First-principles data

Task: estimate the rev-vdW-DF2 result for B2 N1 P1 (P6̄m2, No. 187).
Answer: modulus of rigidity (Hill average) 42.78 GPa, Hill-averaged Young's modulus 110.7 GPa, c11 433.5 GPa, c12 227.7 GPa, c13 0.10 GPa and c33 31.45 GPa

Task: estimate the r2SCAN result for ordered RuGe₀.₇₅Si₀.₂₅ (R3, No. 146) (-1% biaxial strain in the (0001) plane).
Answer: out-of-plane strain normal to (0001) 0.600 %

Q: What does GFN1-xTB (tight binding) give for 2H-Ge?
A: The V/N is 24.3 Å³ per atom.
When Ge (Fd-3m) is measured, the volume is 22.63 Å³/atom (diffraction).

Task: estimate the HSEsol result for a two-dimensional structure of Cu2 Mo1 S4.
Answer: theoretical smallest direct gap 2.628 eV

Task: estimate the PBE result for Pb5 S1 Se2 Te2 (R3m, No. 160).
Answer: theoretical smallest direct gap 0.466 eV

Q: What does r2SCAN+rVV10 give for YSc3InN5 (Cmmm) (remark: doubtful: it includes the strain energy of another functional's geometry)?
A: The formation energy from the elements is -1.73 eV/atom.

Task: estimate the r2SCAN result for B8 Ta3 V3 (Cm, No. 8) (-2.4% biaxial strain in the (001) plane).
Answer: a 13.68 Å, lattice parameter b 2.982 Å, lattice parameter c 6.443 Å, crystallographic density Dx 10.13 g/cm^3, mean NN distance 1.979 Å and shortest Ta nearest-neighbour distance 2.287 Å

Q: What does MS2 give for Ag1 Al1 Ni2 (Fm3̄m, No. 225) (on the lattice of Ni2GaAl)?
A: The N(E) within ~0.2 eV of EF is 0.546 states/eV per atom, the mean magnitude of the group velocity on the Fermi surface is 5.273 10⁵ m/s and the largest atomic spin magnetic moment is 0.001 μB.

Q: What does PBE give for Ga1 In1 S3 (R3̄, No. 148) (remark: without LO-TO splitting)?
A: The top zone-centre optical mode is 332 1/cm.

Task: estimate the LDA result for AsBN2 (R3m).
Answer: harmonic mean of the directional hole effective masses 1.436 mₑ

Q: What does rigid-ion Morse (force field) give for Ba1 O6 Sr1 Zr2 (Amm2, No. 38) (remark: doubtful)?
A: The incompressibility is 181 GPa.

Task: estimate the r2SCAN result for ordered In₀.₅Al₀.₅P (R3m, No. 160) (on the lattice of GaAlP2).
Answer: harmonic mean of the directional hole effective masses 0.313 mₑ

Task: estimate the PBE result for TaAs (I41md) (-0.5% biaxial strain in the (001) plane) (remark: without LO-TO splitting).
Answer: top zone-centre optical mode 252 1/cm
In experiments on unstrained TaAs (non-centrosymmetric body-centred tetragonal, I41md), the highest zone-centre phonon is 260.9 cm⁻¹ (single crystal, 300 K, polarized Raman scattering).

Q: What does PET-OMAD-S (machine-learned potential) give for MnWCoNi (Fmmm) (+1.5% biaxial strain in the (001) plane)?
A: The strain energy is 8.624 meV/atom and the mean in-plane normal stress in the tension-positive convention is 7.791 GPa.

Task: estimate the PBEsol result for ordered Ge₀.₁₂₅Si₀.₈₇₅ (Pm, No. 6).
Answer: theoretical smallest direct gap 0.284 eV

Q: What does SevenNet-l3i5 (machine-learned potential) give for MgZn3O4 (I-42m) (-1.5% biaxial strain in the (001) plane)?
A: The strain energy is 1.731 meV/atom and the mean in-plane normal stress in the tension-positive convention is -1.523 GPa.